According to r2SCAN meta-GGA, HfTi$_{2}$N$_{3}$ in Pnma has a bulk modulus of 281 GPa.

According to r2SCAN meta-GGA, La$_{2}$CdAs$_{4}$ in Pm has a bulk modulus of 67 GPa.

According to r2SCAN meta-GGA, Y$_{2}$CdS$_{4}$ thiospinel has a bulk modulus of 68 GPa.

According to r2SCAN meta-GGA, MgIrZn in Imma has a bulk modulus of 140 GPa.

According to r2SCAN meta-GGA, SrCe2O4 in I-42d has a bulk modulus of 107 GPa.

At the r2SCAN meta-GGA level, EuY$_{7}$Si$_{7}$O$_{24}$(PO$_{4}$) in P1 shows a bulk modulus of 107 GPa.

At the r2SCAN meta-GGA level, CaMg$_{3}$ScO$_{4}$N in R3m shows a bulk modulus of 155 GPa.

At the GGA-PBEsol level, Zr$_{3}$Mo$_{2}$Ga$_{3}$B in P6$_{3}$/mcm shows a bulk modulus of 166 GPa.

According to r2SCAN meta-GGA, Ir$_{4}$SnSb$_{3}$ in Pmmn has a bulk modulus of 177 GPa.

According to r2SCAN meta-GGA, NaNbS$_{6}$ in Cmcm has a bulk modulus of 19 GPa.

According to r2SCAN meta-GGA, K2TiO3 in Cmcm has a bulk modulus of 62 GPa.

According to r2SCAN meta-GGA, CsV$_{7}$O$_{16}$ in P$\bar{4}$ has a bulk modulus of 35 GPa.

According to r²SCAN+rVV10, LiMoSe2 in P-1 has a bulk modulus of 75 GPa.

At the r2SCAN meta-GGA level, Zr9Mo4O3 in P63/mmc shows a bulk modulus of 165 GPa.

According to GGA-PBEsol, inverse spinel Mg$_{2}$TiO$_{4}$ in Imma has a bulk modulus of 154 GPa. Experimentally, Mg2TiO4 (cubic inverse spinel, Fd-3m) has a bulk modulus of 166 GPa (powder, 300 K, high-pressure XRD).

According to r2SCAN meta-GGA, Cu$_{3}$S$_{4}$ in Fd$\bar{3}$m has a bulk modulus of 100 GPa.

At the r2SCAN meta-GGA level, MgHf$_{2}$N$_{2}$ in R$\bar{3}$m shows a bulk modulus of 159 GPa.

At the r2SCAN meta-GGA level, Mg$_{3}$ScN$_{3}$ in P6$_{3}$/mmc shows a bulk modulus of 140 GPa.

At the r2SCAN meta-GGA level, Lu3Sb5O12 in I-43m shows a bulk modulus of 77 GPa.

According to r2SCAN meta-GGA, Mo$_{2}$Zn$_{3}$Ga in P4$_{1}$32 has a bulk modulus of 182 GPa.

According to r2SCAN meta-GGA, Cs$_{2}$RbLuH$_{6}$ in Fm$\bar{3}$m has a bulk modulus of 17 GPa.

At the r2SCAN meta-GGA level, LiNbO$_{2}$ in P6$_{3}$/mmc shows a bulk modulus of 167 GPa.

At the r²SCAN+rVV10 level, SnClF$_{2}$ in Cm shows a bulk modulus of 29 GPa.

According to r2SCAN meta-GGA, Sr$_{4}$Zr$_{3}$O$_{10}$ in Pbca has a bulk modulus of 144 GPa.